Within MACE-MPA-0 (machine-learned potential), orthorhombic Ba2CdO3 (space group Immm, orthorhombic) (remark: without LO-TO splitting) is found to have a highest phonon wavenumber at q = 0 (without LO–TO splitting) of 454 cm⁻¹.
rhombohedral In2Al3AsP4 (space group R3m, rhombohedral) was studied in DFT-HSE06 (remark: without LO-TO splitting), where its highest phonon wavenumber at q = 0 (without LO–TO splitting) equals 467 cm⁻¹.
trigonal HgZnSe2 (space group P3m1, trigonal) was studied in PET-OMAD-S (machine-learned potential) (remark: without LO-TO splitting), where its highest phonon wavenumber at q = 0 (without LO–TO splitting) equals 220 cm⁻¹.
tetragonal CsMg4SbBi2 (space group P4/mmm, tetragonal) was studied in DFT-PBEsol (remark: doubtful), where its conduction-band effective mass equals 0.23 m_e.
Within vdW-DF-C09, rhombohedral NaGaSe2 (space group R-3m, rhombohedral) is found to have a cell volume per atom of 21.9 Å³ per atom.
tetragonal In4AlPBi4 (space group I-4m2, tetragonal) was studied in DFT-PBEsol, where its ΔHf equals 0.06 eV/atom.
Within DFT-PBEsol, Cs2MnF2Cl4 (space group I4/mmm) is found to have a maximum spin magnetic moment on a single atom of 2.521 Bohr magnetons.
tetragonal TiRh4Zn2Ga (space group P4/mmm, tetragonal) was studied in r2SCAN+D3(BJ), where its ΔHf equals -0.80 eV/atom.
KNa2Au3SbAs (space group R3m) was studied in DFT-PBEsol, where its frequency of the lowest Γ-point optical mode (negative values denote imaginary frequencies) equals 41.34 cm⁻¹.
wurtzite ZnS (space group P63mc) (-3% uniaxial strain along [1-100]) was studied in EV93, where its calculated direct gap Eg,dir equals 2.852 eV. Experiment gives unstrained ZnS (2H, P63mc) a band gap of 3.91 eV (2 K, gap at Gamma).
chalcopyrite CuGaTe2 (uniaxially strained by +3% along [110]) was studied in DFT-r2SCAN, where its calculated direct gap Eg,dir equals 0.647 eV. As measured, unstrained CuGaTe2 (I-42d) has a band gap of 1.2 eV.
Within PBEsol+U, Ba2HfMnO6 (space group Fm-3m) (remark: not the ground state) is found to have a total magnetic moment per atom of 0.30 μ_B/atom.
hexagonal Sc3IrGa5 (space group P-62m, hexagonal) was studied in DFT-PBEsol, where its density of electronic states g(E) within roughly 0.2 eV on either side of the Fermi level equals 0.360 states/eV per atom, its GH equals 69.27 GPa, its modulus of elasticity (Hill average) equals 172.1 GPa, its single-crystal elastic constant C11 equals 186.9 GPa, its single-crystal elastic constant C12 equals 58.89 GPa and its single-crystal elastic constant C13 equals 79.94 GPa.
Within DFT-HSE06, tetragonal YAuZnAl2 (space group I4mm, tetragonal) is found to have an incompressibility of 95 GPa.
Within DFT-PBEsol, rhombohedral Ga5Al2PAs6 (space group R3m, rhombohedral) is found to have a GH of 43.17 GPa, a modulus of elasticity (Hill average) of 108.0 GPa, a single-crystal elastic constant C11 of 137.3 GPa, a single-crystal elastic constant C12 of 43.37 GPa and a single-crystal elastic constant C13 of 35.20 GPa.
Within rVV10, monoclinic Al2S2ClBr (space group Cm, monoclinic) is found to have an incompressibility of 19 GPa.